DFT results

With rigid-ion Morse (force field), we obtain for CoZnO2 (space group P3m1) (remark: not the ground state) a cell volume per atom of 11.8 Å3/atom. Calculations on MoVS4 (space group P-6m2) (-3.6% biaxial strain in the (0001) plane) with PBE+D3(BJ) yield a cell volume per atom of 15.9 Å3/atom. Calculations on RuCo3Si4 (space group R3) (+1% biaxial strain in the (0001) plane) with MACE-MPA-0 (machine-learned potential) yield a cell volume per atom of 11.6 Å3/atom. With MACE-MPA-0 (machine-learned potential), we obtain for IrPdGeSi (space group Pm) (+2.4% biaxial strain in the (100) plane) a cell volume per atom of 15.9 Å3/atom. Calculations on La2Au2MgSn (space group P3m1) with r2SCAN yield a cell volume per atom of 26.6 Å3/atom. Calculations on cesium lead chloride (space group Pnma) with PET-OMat-S (machine-learned potential) yield a cell volume per atom of 35.5 Å3/atom. In experiments on CsPbCl3 (Pm-3m), the volume is 35.22 Å³/atom (diffraction). With GFN1-xTB (tight binding), we obtain for Bi3SbTe6 (space group Cm) (-2% biaxial strain in the (100) plane) a cell volume per atom of 29.8 Å3/atom. With PBE, we obtain for YSc2InN4 (space group I4/mmm) a cell volume per atom of 12.9 Å3/atom. Calculations on strontium zirconate (space group P4mm) with MACE-MPA-0 (machine-learned potential) yield a cell volume per atom of 14.9 Å3/atom. Experimentally, SrZrO3 (Pnma) has a volume of 13.79 Å³/atom (diffraction). Calculations on Ba2ZrTiO6 (space group P4/mmm) with PBEsol yield a cell volume per atom of 13.5 Å3/atom. With PBEsol, we obtain for PtFe (space group R-3m) (remark: not the ground state) a cell volume per atom of 13.4 Å3/atom. Experiment gives PtFe (P4/mmm) a volume of 13.80 Å³/atom (diffraction). With PBEsol, we obtain for Cd2AsI (space group R-3m) (-2% biaxial strain in the (10-10) plane) a cell volume per atom of 25.5 Å3/atom. With PET-OMat-S (machine-learned potential), we obtain for zinc metasilicate (space group Imm2) a cell volume per atom of 9.0 Å3/atom. Experiment gives ZnSiO3 (C2/c) a volume of 11.05 Å³/atom (diffraction). Calculations on α-quartz SiO2 (space group P3221) with RPBE yield a cell volume per atom of 14.0 Å3/atom. Measurements on it find a volume of 12.57 Å³/atom (diffraction). Calculations on TiSiC2 (space group P3m1) with r2SCAN yield a cell volume per atom of 11.7 Å3/atom. With MACE-MPA-0 (machine-learned potential), we obtain for Ba2Au3Sb3O8 (space group R32) a cell volume per atom of 16.9 Å3/atom.